| Formula | Symmetry | Method | Remark | Result | experiment |
|---|---|---|---|---|---|
| A15 Ti3Sb | - | r²SCAN | - | highest phonon frequency 275 cm-1; mean phonon frequency 183 cm-1; Debye temperature of the mean phonon frequency 351 K; widest phonon gap 13 cm-1; zero point energy 34.0 meV/atom; isochoric specific heat at 298 K 0.351 J/(g K) | Debye temperature = 251 K (polycrystal, calorimetric, T³ term of the low-temperature heat capacity) |
| AlGa2MnS6 | C2/c, No. 15 | r²SCAN | may be too low, without LO-TO splitting | highest phonon frequency 417 cm-1 | - |
| SrBa5Te6 | C2/m, No. 12 | r2SCAN+rVV10 | - | highest phonon frequency 145 cm-1; highest longitudinal phonon frequency at gamma 145 cm-1; mean phonon frequency 84 cm-1; Debye temperature of the mean phonon frequency 161 K; widest phonon gap 0 cm-1; zero point energy 15.6 meV/atom | - |
| BaMn3P4O14 | P21/c, No. 14 | r2SCAN+U | - | highest phonon frequency 1221 cm-1; highest longitudinal phonon frequency at gamma 1221 cm-1; mean phonon frequency 470 cm-1; Debye temperature of the mean phonon frequency 901 K; widest phonon gap 173 cm-1; zero point energy 87.3 meV/atom | - |
| CoNdSi3 | I4mm, No. 107 | r²SCAN | - | highest phonon frequency 390 cm-1; mean phonon frequency 235 cm-1; Debye temperature of the mean phonon frequency 450 K; widest phonon gap 18 cm-1; zero point energy 43.7 meV/atom; isochoric specific heat at 298 K 0.385 J/(g K) | - |
| K2SiAs2 | Ibam, No. 72 | r2SCAN+rVV10 | - | highest phonon frequency 425 cm-1; mean phonon frequency 165 cm-1; Debye temperature of the mean phonon frequency 317 K; widest phonon gap 99 cm-1; zero point energy 30.7 meV/atom; isochoric specific heat at 298 K 0.453 J/(g K) | - |
| CrKSe2 | R-3m, No. 166 | r²SCAN | - | highest phonon frequency 274 cm-1; highest longitudinal phonon frequency at gamma 272 cm-1; mean phonon frequency 157 cm-1; Debye temperature of the mean phonon frequency 301 K; widest phonon gap 0 cm-1; zero point energy 29.2 meV/atom | - |
| LaFrF4 | Pnma, No. 62 | r²SCAN | - | highest phonon frequency 407 cm-1; highest longitudinal phonon frequency at gamma 407 cm-1; mean phonon frequency 189 cm-1; Debye temperature of the mean phonon frequency 362 K; widest phonon gap 0 cm-1; zero point energy 35.1 meV/atom | - |
| CrLaOS2 | Pnma, No. 62 | r²SCAN | - | highest phonon frequency 581 cm-1; highest longitudinal phonon frequency at gamma 581 cm-1; mean phonon frequency 253 cm-1; Debye temperature of the mean phonon frequency 485 K; widest phonon gap 32 cm-1; zero point energy 47.0 meV/atom | - |
| Al2Ga2As2O9 | Pbam, No. 55 | r²SCAN | - | highest phonon frequency 952 cm-1; highest longitudinal phonon frequency at gamma 952 cm-1; mean phonon frequency 415 cm-1; Debye temperature of the mean phonon frequency 797 K; widest phonon gap 67 cm-1; zero point energy 77.2 meV/atom | - |
| VGaO4 | I-4, No. 82 | r²SCAN | - | highest phonon frequency 1025 cm-1; highest longitudinal phonon frequency at gamma 1010 cm-1 | - |
| antiperovskite AlGd3C | - | r²SCAN | may be too low, without LO-TO splitting | highest phonon frequency 475 cm-1 | - |
| TaCoTe2 | P3m1, No. 156 | r2SCAN+rVV10 | - | highest phonon frequency 310 cm-1; highest longitudinal phonon frequency at gamma 310 cm-1; mean phonon frequency 159 cm-1; Debye temperature of the mean phonon frequency 306 K; widest phonon gap 53 cm-1; zero point energy 29.6 meV/atom | - |
| Sr3B2N4 | Pm-3m | r²SCAN | - | highest phonon frequency 1795 cm-1; highest longitudinal phonon frequency at gamma 1764 cm-1; mean phonon frequency 421 cm-1; Debye temperature of the mean phonon frequency 808 K; widest phonon gap 602 cm-1; zero point energy 78.3 meV/atom | - |
| Zn4O3S | I-42m | r²SCAN | - | highest phonon frequency 531 cm-1; highest longitudinal phonon frequency at gamma 526 cm-1; mean phonon frequency 285 cm-1; Debye temperature of the mean phonon frequency 547 K; widest phonon gap 60 cm-1; zero point energy 53.0 meV/atom | - |
| RuCaF6 | P312, No. 149 | r²SCAN | - | highest phonon frequency 671 cm-1; mean phonon frequency 278 cm-1; Debye temperature of the mean phonon frequency 534 K; widest phonon gap 94 cm-1; zero point energy 51.8 meV/atom; isochoric specific heat at 298 K 0.654 J/(g K) | - |
| GaHf3C2 | P63/mmc, No. 194 | r²SCAN | - | highest phonon frequency 663 cm-1; mean phonon frequency 291 cm-1; Debye temperature of the mean phonon frequency 558 K; widest phonon gap 248 cm-1; zero point energy 54.1 meV/atom; isochoric specific heat at 298 K 0.194 J/(g K) | - |
| KCsC4N6 | C2/c, No. 15 | r²SCAN | - | highest phonon frequency 2280 cm-1; highest longitudinal phonon frequency at gamma 2280 cm-1; mean phonon frequency 565 cm-1; Debye temperature of the mean phonon frequency 1084 K; widest phonon gap 806 cm-1; zero point energy 105.1 meV/atom | - |
| Y4GeO8 | Pnma | r²SCAN | - | highest phonon frequency 780 cm-1; mean phonon frequency 347 cm-1; Debye temperature of the mean phonon frequency 665 K; widest phonon gap 53 cm-1; zero point energy 64.5 meV/atom; isochoric specific heat at 298 K 0.453 J/(g K) | - |
| Ca2ZnB2O6 | C2/m, No. 12 | r²SCAN | - | highest phonon frequency 1434 cm-1; highest longitudinal phonon frequency at gamma 1434 cm-1; mean phonon frequency 472 cm-1; Debye temperature of the mean phonon frequency 906 K; widest phonon gap 212 cm-1; zero point energy 87.8 meV/atom | - |
| AlPdLiF6 | P-31c, No. 163 | r²SCAN | - | highest phonon frequency 699 cm-1; mean phonon frequency 329 cm-1; Debye temperature of the mean phonon frequency 632 K; widest phonon gap 32 cm-1; zero point energy 61.2 meV/atom; isochoric specific heat at 298 K 0.702 J/(g K) | - |
| AlBiTeO6 | P-31c, No. 163 | r²SCAN | - | highest phonon frequency 760 cm-1; mean phonon frequency 395 cm-1; Debye temperature of the mean phonon frequency 757 K; widest phonon gap 13 cm-1; zero point energy 73.4 meV/atom; isochoric specific heat at 298 K 0.354 J/(g K) | - |
| Bi8Se7 | P-3m1, No. 164 | r2SCAN+rVV10 | may be too low, without LO-TO splitting | highest phonon frequency 172 cm-1 | - |
| Cs2NiFeC6N6 | Fm-3m, No. 225 | r²SCAN | - | highest phonon frequency 2198 cm-1; mean phonon frequency 529 cm-1; Debye temperature of the mean phonon frequency 1015 K; widest phonon gap 1504 cm-1; zero point energy 98.4 meV/atom; isochoric specific heat at 298 K 0.529 J/(g K) | - |